When FePtO4 [Imm2] is calculated with PBEsol, the net magnetic moment is 0.0 μB/atom.

When quaternary Heusler MnFeCoGa [F-43m] (+0.75% biaxial strain in the (001) plane) is calculated with PBEsol, the density of states within about 0.2 eV of the Fermi level is 1.007 states/eV per atom, the mean Fermi velocity is 1.042 10⁵ m/s, the spin polarisation near the Fermi level is 90.68 %, the largest spin moment on one atom is 2.432 μB, the energy relative to the unstrained cell is 0.164 meV/atom and the mean in-plane stress, positive in tension is 0.779 GPa.

When Rb2K2CdBi2 [R-3m] is calculated with GAM, the formation energy is -0.2 eV/atom.

We ran PBEsol on U2Mn [P6/mmm] and found that its bulk modulus is 185 GPa.

When Cs2PdH6 [Fm-3m] (on the lattice of Rb2PdH6) is calculated with SOGGA, the Poisson's ratio (Hill average) is 0.411, the longitudinal speed of sound in a polycrystal is 2.732 km/s, the transverse speed of sound in a polycrystal is 1.064 km/s and the elastic Debye temperature is 140.7 K.

When VMo2Si3C6 [P3m1] is calculated with HSE06, the density of states within about 0.4 eV of the Fermi level is 0.200 states/eV per atom.

We ran SOGGA on W3Co2Al3 [P-62m] and found that its volume is 14 Å³/atom.

We ran r2SCAN on ScNiBi2 [P4/nmm] and found that its formation energy is -0.3 eV/atom.

When ordered Mg0.25Cd0.75S [R3m] is calculated with HSE06, the computed smallest direct gap is 2.480 eV.

We ran PBEsol on La3Ni2C6 [I4/mmm] and found that its density of states within about 0.4 eV of the Fermi level is 0.708 states/eV per atom.

We ran HSEsol+SOC on Cs2ZnSi [Cmcm] (-3% (001) biaxial strain) and found that its mean electron effective mass is 0.48 m_e.

When Zr4RuSi4 [C2/m] (+1.2% shear strain between [010] and [001]) is calculated with r2SCAN, the density of states within about 0.2 eV of the Fermi level is 0.430 states/eV per atom, the energy relative to the unstrained cell is 1.145 meV/atom and the shear stress is 1.788 GPa.

When Cs2AgCoCl6 [P-3m1] (using the Rb2AgCoCl6 cell parameters) is calculated with B3LYP, the computed smallest direct gap is 2.809 eV.

When zinc blende ZnO (shear strain of +1.12% between the [110] and [001] directions) is calculated with PBEsol+D3, the energy relative to the unstrained cell is 0.225 meV/atom and the shear stress is 0.495 GPa.

We ran r2SCAN on Sr2PbO4 [P21/c] and found that its mean electron effective mass is 0.46 m_e.

When Fe4PdPtB4 [P4/m] (magnetic moments reversed on every other (001) plane) is calculated with WC, the density of states within about 0.4 eV of the Fermi level is 0.878 states/eV per atom and the largest spin moment on one atom is 1.863 μB.

When MnFe2Pt [I-4m2] (using the MoFe2Pt cell parameters) is calculated with r2SCAN, the density of states within about 0.2 eV of the Fermi level is 0.743 states/eV per atom, the mean Fermi velocity is 3.344 10⁵ m/s, the spin polarisation near the Fermi level is -61.79 % and the largest spin moment on one atom is 3.805 μB.

When unstrained NaF (Fm-3m) is measured, the volume is 12.44 Å³/atom (303 K, diffraction). When rock salt sodium fluoride (+0.8% (001) biaxial strain) is calculated with SevenNet-l3i5 (machine-learned potential), the volume is 13 Å³/atom.

We ran HSE06 on Cs2KRbMg2Cd2Sb4 [Fmm2] and found that its lattice constant a is 9.758 Å, its lattice constant b is 9.768 Å, its lattice constant c is 17.91 Å, its density is 4.478 g/cm³, its mean distance to the nearest neighbour is 3.208 Å and its shortest distance from Rb to its first shell of neighbours is 3.702 Å.

We ran vdW-DF2 on RuFe3Zn4 [P4/mmm] and found that its formation energy is 0.1 eV/atom.

We ran SevenNet-l3i5 (machine-learned potential) on Fe4CoTl5 [P4/mmm] and found that its lowest optical phonon at the zone centre (negative if imaginary) is 33.42 cm⁻¹.

We ran PBEsol on monoclinic yttrium(III) oxide [C2/m] (+4.5% (010) biaxial strain, out-of-plane dimension fixed) and found that its mean electron effective mass is 1.09 m_e.

We ran OFR2 on CdMnOS [Pmmn] (up-up-down-down spin configuration) and found that its density of states within about 0.4 eV of the Fermi level is 0.376 states/eV per atom, its largest spin moment on one atom is 3.956 μB and its energy relative to the parallel start is 11.76 meV per Mn atom.

We ran HSE06 on Sc4As3S [Cmmm] and found that its formation energy is -1.7 eV/atom.